r²SCAN50 run on hawleyite (cadmium(II) sulfide), ε_[001] = +1%, uniaxial finished: computed smallest direct gap = 4.571 eV [experiment: unstrained CdS (sphalerite, F-43m): band gap = 2.42 eV (298 K)]
GFN1-xTB (tight binding) run on SiGe in P-4m2, uniaxially strained by +3% along [100], zero transverse strain finished: energy relative to the unstrained cell = 8.170 meV/atom, uniaxial stress, positive in tension = 3.629 GPa
r²SCAN+D3(BJ) run on TeSePtS6 in Cm finished: volume = 22.1 Å³/atom
r²SCAN run on MgLuScIn in F-43m, fixed MgLaScIn cell finished: mean distance to the nearest neighbour = 3.259 Å, mean distance from the Lu site to its 8 nearest neighbours = 3.259 Å
r²SCAN+rVV10+SOC run on Au3Ag in Pmm2 finished: volume = 17.0 Å³/atom
HISS run on Ba2Ag in I4/mmm finished: lowest optical phonon at the zone centre (negative if imaginary) = 49.84 cm⁻¹
MACE-MPA-0 (machine-learned potential) run on Ti6Nb4CoPd in I4/mmm, (110) in-plane biaxial strain of +0.5% (remark: without LO-TO splitting) finished: highest zone-center phonon = 238 cm-1
DFT-LDA run on hexagonal close-packed nickel finished: volume = 10.0 Å³/atom [experiment: Ni (Fm-3m): volume = 10.94 Å³/atom (293 K, diffraction)]
HSE06+D3(BJ) run on Se2Cl in C2/m finished: formation energy = -0.11 eV/atom
PET-OMat-S (machine-learned potential) run on MgCdSc8Zr2 in I4/mmm, (110) in-plane biaxial strain of -0.8% finished: lowest optical phonon at the zone centre (negative if imaginary) = 67.50 cm⁻¹
PET-MAD-S 1.6 (machine-learned potential) run on AgLa2Y in I-4m2 finished: formation energy = 0.01 eV/atom
r²SCAN run on Na2Ga2SSe3 in C2 finished: lowest optical phonon at the zone centre (negative if imaginary) = 63.60 cm⁻¹